Simulation summary

Formula  Space group  System  Functional  Remark  Result  observed
Ga2SeS  -  sheet  DFT-PBEsol  doubtful  electron affinity χ 3.63 eV  -
CdMgO4Zn2  #156  -2.25% biaxial strain in the (0001) plane, other dimensions held  DFT-PBEsol  doubtful  ΔE vs. the undeformed cell 11.88 meV atom⁻¹  -
As2STe2  #160  -  PBEsol+D3(BJ)  -  calculated bandgap energy 0.27 eV  -
Al4As6B3N  #160  -  DFT-PBEsol  -  cell volume per atom 17.0 Å^3/atom  -
Cd3SeTe2  #156  -  GW (G₀W₀@PBE)  -  calculated bandgap energy 0.79 eV  -
FeNi3  #166  +1.5% biaxial strain in the (0001) plane  DFT-PBEsol  -  cell volume per atom 10.8 Å^3/atom  unstrained FeNi3 (Pm-3m): volume 11.14 Å³/atom (diffraction)
C2GePb3  #186  -  DFT (LDA)  doubtful: it includes the strain energy of another functional's geometry  ΔH_f 1.23 eV/atom  -
BrCs2F6Se  #225  -  r2SCAN+D4  -  DOS near E_F (about ±0.2 eV) 0.393 states/eV per atom  -
AlFe2Mo  #225  -  DFT-HSE06  not the ground state; doubtful  largest single-site spin moment (m_max) 0.919 μB  -
B6La  #221  -  DFT-r2SCAN  -  DOS near E_F (about ±0.2 eV) 0.123 states/eV per atom; Hill shear modulus 137.9 GPa; VRH Young's modulus 329.7 GPa; C11 493.4 GPa; C12 23.74 GPa; C44 95.17 GPa  Young's modulus 479 GPa (CaB6 type), C11 453.3 GPa (single crystal, 300 K, sound velocity), C12 18 GPa (single crystal, 200 K, ultrasonic), C44 84 GPa (single crystal, 200 K, ultrasonic)
O4SiTi  #65  +1.6% uniaxial strain along [100]  DFT-PBE  -  cell volume per atom 9.5 Å^3/atom  -
Ru2TaTi  #123  +1% uniaxial strain along [001]  DFT-PBE  -  lowest zone-center optical phonon frequency (negative if imaginary) 116.8 cm⁻¹  -